Within PW91, rocksalt AgBr (Fm-3m, No. 225) (-0.5% biaxial strain in the (111) plane) (remark: without LO-TO splitting) is found to have a top optical phonon of 74 cm⁻¹. As measured, unstrained AgBr (Fm-3m) has a highest zone-centre phonon of 85 cm⁻¹ (25 K, far-infrared reflection). Within PBEsol, trigonal PbSiGe2 (P3m1, No. 156) (+3% biaxial strain in the (0001) plane, other dimensions held) (remark: doubtful) is found to have an energy relative to the unstrained cell of 17.28 meV/atom. Within mBJ, monoclinic Mg4ZnCdO6 (Pm, No. 6) (-0.5% biaxial strain in the (001) plane) is found to have a hole mass (harmonic mean over directions) of 1.681 m_e. Within PET-MAD-S 1.6 (machine-learned potential), tetragonal WTiO4 (I-4m2, No. 119) (-2% biaxial strain in the (001) plane) is found to have a volume of 10.8 Å³ per atom.